Computed values

According to r2SCAN, PdLi2O3 (C2/m, No. 12) (remark: without LO-TO splitting) has a highest zone-center phonon of 588 cm⁻¹. At the r2SCAN level, RbCsGeBrCl3 (Imm2, No. 44) (remark: doubtful: the cell and its end members may not have kept one structure) shows an energy of mixing from CsRbGeBr4 and CsRbGeCl4 in the I4mm structure of 14.13 meV/atom. According to rev-vdW-DF2, RuAsTe (P21/c, No. 14) has a theoretical smallest direct gap of 0.523 eV. At the HSEsol level, Sc6Zn2O (Fm-3m, No. 225) (at the lattice parameters of Mg2Sc6O) (remark: without LO-TO splitting) shows a highest zone-center phonon of 366 cm⁻¹. According to BLYP, LiKSe (P-6m2, No. 187) has an electron effective mass of 0.30 electron masses. According to PBEsol, NaCN (Cc, No. 9) (remark: doubtful) has a lattice constant a of 6.412 Å, a lattice constant c of 8.315 Å and a β of the conventional cell of 106.6 °. At the AM05 level, Al2Se3 (Cc) shows a volume of 25 Å³ per atom. When it is measured, the volume is 24.63 Å³/atom (diffraction). According to PET-OMat-S (machine-learned potential), MgPtAs (F-43m) has a shear modulus (Hill average) of 19.35 GPa, a Young's modulus (Hill average) of 54.29 GPa, an elastic constant C11 of 107.2 GPa, an elastic constant C12 of 85.60 GPa, an elastic constant C44 of 28.62 GPa and a Poisson's ratio (Hill average) of 0.403.